First-principles data

## NaSbF6 (R-3)
DFT-HSE06 results
calculated VBM–CBM gap: 7.77 eV

## Ba2Sr2BeO5 (I-42m)
DFT-r2SCAN results
ρ_calc: 5.28 g/cm³
formation energy with respect to competing phases: 62 meV/atom
atomisation energy per atom: 5.42 eV per atom

## BO6Sn2V (P-1, #2)
r2SCAN+rVV10 results
remark: the magnetic order is undecided
total magnetic moment per atom: 0.20 Bohr magnetons per atom

## CoSi2Y4 (C2/m, #12)
DFT-r2SCAN results
total magnetic moment per atom: 0.09 Bohr magnetons per atom

## NaY2RuO6 (P21/c), double counting: following, bands: pbesol, kelvin: 600
PBEsol+DMFT at 600 K results
magnetic-ion contribution to the states at the poorer edge of the DMFT gap (0 if there is no gap or a wide band sets it): 50 %

## AsPdSc (F-43m, #216)
DFT-r2SCAN results
relative total energy ΔE of the ZrBeSi-type polymorph: 82 meV/atom

## NaCr2W2OF11 (C2), (010) surface
r2SCAN+U results
surface energy: 0.85 J m-2

## Ag4BaHf (P2/m, #10), no spin
DFT-r2SCAN results
calculated VBM–CBM gap: 0.00 eV

## ErCoGe (P-62m)
DFT-r2SCAN results
heat of formation: -0.64 eV per atom

## AsFeNbNi (Cmcm, #63)
r2SCAN+rVV10 results
ρ_calc: 8.39 g/cm³
formation energy with respect to competing phases: 90 meV/atom
atomisation energy per atom: 5.29 eV per atom
Fermi-level density of states: 0.59 per eV per atom

## SrP (P-62m)
derived from diffusion Monte Carlo on cohesion (with LDA's fixed nodes) and from the RPA on formation and cohesion (on r2SCAN's orbitals) results
RPA underestimation of the cohesive energy: 0.01 eV per atom

## MgZrAs2Se6 (Pm)
r2SCAN+rVV10 results
calculated lowest direct bandgap: 0.79 eV

## Sr3Y2Si3 (Pc)
DFT-r2SCAN results
volume per atom: 30.6 Å³ per atom

## AgAl2CuO4 (P-6m2, #187)
DFT-HSE06 results
calculated VBM–CBM gap: 2.34 eV

## MnPdPt (P4/mmm), (102) surface
DFT-r2SCAN results
surface energy: 1.98 J m-2

## CuV2S4 (Fd-3m)
PBEsol+Gutzwiller results
mass enhancement in the Gutzwiller approximation: 1.21
γ per f.u. (Gutzwiller): 15.9 mJ/(mol K²)
√⟨m_z²⟩ on the most magnetic site (DFT+Gutzwiller): 1.79 μB

## Ag4CuO3 (P222, #16)
a learned potential, on a structure that the potential relaxed and DFT didn't results
V_MLIP (MLIP-relaxed geometry, not DFT-relaxed): 16.49 Å³ per atom
ΔEf with both energy and relaxation from an ML potential instead of DFT: -0.186 eV per atom
MLIP energy above competing phases (MLIP-relaxed structure, no DFT relaxation): 61 meV/atom

## Li2Mn2Te3 (P-3m1, #164)
DFT-HSE06 results
calculated lowest direct bandgap: 2.92 eV

## BiAlRuTe5 (Pmn21)
r2SCAN+rVV10 results
ρ_calc: 6.71 g/cm³
formation energy with respect to competing phases: 53 meV/atom
atomisation energy per atom: 3.54 eV per atom
Fermi-level density of states: 0.06 per eV per atom

## BrI2Zr (C2/m, #12)
r2SCAN+D4 results
heat of formation: -1.24 eV per atom

## BeO (Pnma, #62)
DFT-r2SCAN results
volume per atom: 7.7 Å³ per atom
experiment: BeO (P63mc): volume = 6.90 Å³/atom (diffraction)

## FeO6Se2Sn (P-1, #2)
r2SCAN+U+rVV10 results
calculated lowest direct bandgap: 1.86 eV

## As2Ge2Te5 (P-3m1, #164)
vdW-DF3-opt2 results
total magnetic moment per atom: 0.00 Bohr magnetons per atom

## chalcopyrite MgN2Si (I-42d, #122)
AFQMC on cohesion (with the RPA's size correction) results
atomisation energy per atom calculated with AFQMC: 5.33 eV per atom
correlation share of E_coh: 37 %

## CsFeO2 (Ima2), (110) surface
r2SCAN+U results
remark: may be polar
surface energy: 0.81 J m-2

## TiVZn6 (Fm-3m, #225), double counting: fixed, bands: r2scan, kelvin: 600
r2SCAN+DMFT at 600 K with a fixed double counting results
magnetic-ion contribution to the states at the poorer edge of the DMFT gap (0 if there is no gap or a wide band sets it): 0.00 %

## Be2CNSc (P3m1, #156)
DFT-r2SCAN results
volume per atom: 8.7 Å³ per atom

## LiAg4Fe3F14 (R-3m)
DFT-r2SCAN results
energy gain of the lowest magnetic state found (collinear or noncollinear) over the trial's own order: 8.8 meV per magnetic atom
noncollinear stabilization energy with the crystal structure held fixed: 9.8 meV per magnetic atom
relative spin angle θ for the closest neighbors that are not collinear: 120 °
E(lowest collinear) − E(noncollinear): 8.8 meV per magnetic atom
energy gain of noncoplanar order over the lowest coplanar or collinear state: 0.0 meV per magnetic atom
energy of the FM state above the lowest magnetic order (collinear or noncollinear): 72 meV per magnetic atom

## ScWCu2C (R-3m)
DFT-r2SCAN results
ρ_calc: 9.46 g/cm³
formation energy with respect to competing phases: 201 meV/atom
atomisation energy per atom: 5.58 eV per atom
Fermi-level density of states: 0.37 per eV per atom

## AlO5V2 (C2/c, #15)
r2SCAN+U results
largest altermagnetic band splitting: 0.58 eV
average altermagnetic (AM) splitting of opposite-spin bands: 0.121 eV
energy by which the lowest altermagnetic ordering is favored over its best non-AM competitor: 0.0 meV per magnetic atom

## Au6LiSn9 (P3m1, #156)
DFT-r2SCAN results
shear modulus G: 13 GPa
tensile modulus: 37 GPa

## O6SiSnZr (C2/m, #12)
r2SCAN+rVV10 results
heat of formation: -2.93 eV per atom